According to r2SCAN, Ag3O in P-31m has a density of states within about 0.2 eV of the Fermi level of 0.136 states/eV per atom.
According to LDA, Ir2O8TaV in Immm (remark: doubtful: it includes the strain energy of another functional's geometry) has an energy of formation of -2.13 eV/atom.
According to r2SCAN, titanium monotelluride (TiTe) in P-6m2 has a bulk modulus of 94 GPa.
According to PET-OMAD-S (machine-learned potential), Au3Se4Ta in P-43m has a volume of 27.6 Å³/atom.
At the LDA level, CdMg4S2Se3 in R3m shows a volume of 24.4 Å³/atom.
In experiments on unstrained Mn3Si (DO3, Fm-3m), the ordered moment is 1.7 μB (for Mn, B site, neutron diffraction). At the WC level, trimanganese silicide (Mn3Si) in Fm-3m (-3.6% uniaxial strain along [001]) shows a density of states within about 0.2 eV of the Fermi level of 1.082 states/eV per atom, a mean Fermi velocity of 1.740 10⁵ m/s, a spin polarisation near the Fermi level of 62.21 % and a largest spin moment on one atom of 2.039 μB.
At the r²SCAN+SOC level, AgCuHgS4Si in I-4 shows an energy of formation of -0.48 eV/atom.
According to HSE06, Pt5Rh in P-62m has a lowest optical phonon at the zone centre (negative if imaginary) of -25.81 cm⁻¹.
Experiment gives ZrTiO4 (Pbcn) a refractive index of 2.2 (film, at 500 nm). At the r2SCAN level, zirconium titanate (ZrTiO4) in I41md shows a mean electronic relative permittivity of 5.722, a long-wavelength refractive index (mean over directions) of 2.392 and a birefringence (extraordinary less ordinary index) of 0.160.
At the WC level, Cl6Cu2InTl in R-3 (at 1 GPa) shows a calculated smallest direct gap of 1.379 eV.
According to PBEsol, CuGeP2 in I-42d (remark: without LO-TO splitting) has a top optical phonon of 357 cm-1.
At the PBEsol level, Mg5SSe4 in Immm shows a static permittivity of 17.3.
According to rVV10, HgSe2Sn in P63mc has a bulk modulus of 30 GPa.
According to HSE12, BiSbSeTe2 in P2/m (+0.75% uniaxial strain along [010]) has a calculated smallest direct gap of 0.615 eV.
At the HSE06 level, Pt2Rh2TiV3 in Fmmm shows a density of states within about 0.4 eV of the Fermi level of 0.702 states/eV per atom, a highest zone-centre vibration of the computed cell of 305.1 cm⁻¹ and an energy of mixing from V2RhPt and Ti2RhPt in the P4/mmm structure of 20.75 meV/atom.
At the PBEsol+SOC level, AsCdNZr in R-3m shows a calculated band gap of 0.00 eV.
According to HSE06, CsLiS2 in Imm2 has a calculated band gap of 2.81 eV.
According to BEEF-vdW, NPtTa3 in Pm-3m has a volume of 15.1 Å³/atom.
At the MACE-MPA-0 (machine-learned potential) level, MgPb3S2Se2 in R3m shows a volume of 26.3 Å³/atom.
Measurements on unstrained AgZnPO4 (P21/c) find a volume of 14.08 Å³/atom (296 K, diffraction). At the SevenNet-0 (machine-learned potential) level, silver zinc phosphate (AgZnPO4) in I-4 (+0.8% biaxial strain in the (001) plane) shows a volume of 14.9 Å³/atom.
According to PET-MAD-S 1.6 (machine-learned potential), Ga3LaRu2 in P6/mmm has a volume of 17.9 Å³/atom.
According to PBEsol+D3(BJ)+U, GaSiSrZn2 in I4mm has a density of states within about 0.2 eV of the Fermi level of 0.228 states/eV per atom.
According to r2SCAN, AlGaIn2Se6 in P1 has a volume of 27.5 Å³/atom.
According to Stillinger-Weber (force field), Hg5S2Te4Zn in P3m1 has a bulk modulus of 50 GPa.